Computed values

| Crystal | Space group | System | Theory | V/N [Å³ per atom] | expt. |
|---|---|---|---|---|---|
| C20F14N4 | P-1 | at 3 GPa | r²SCAN+D3(BJ) | 11 | - |
| PbTlSbBr6 | No. 149 | - | HSE06 | 40 | - |
| Al6Ir2Nb | No. 69 | - | PBEsol | 15 | - |
| Sn4SiC3 | No. 160 | - | PET-MAD-S 1.6 (machine-learned potential) | 19 | - |
| Hf2Cu2GeSiSb2 | P-4m2 | - | PET-OMat-S (machine-learned potential) | 18 | - |
| MnRh | Pm-3m | - | PBEsol | 13 | volume = 14.10 Å³/atom (diffraction) |
| Rh7Cd | Fm-3m | - | HSE06 | 14 | - |
| DyRbO2 | No. 166 | - | r²SCAN | 17 | volume = 16.96 Å³/atom (diffraction) |
| AuIr2LiO6 | No. 146 | - | MACE-MPA-0 (machine-learned potential) | 11 | - |
| ordered TiTaTe0.25Se0.75 | No. 107 | - | rVV10 | 20 | - |
| Sn3CoAu3 | No. 148 | - | HSE06 | 21 | - |
| MoW3Nb | No. 42 | uniaxially strained by +3% along [010] | PBEsol | 16 | - |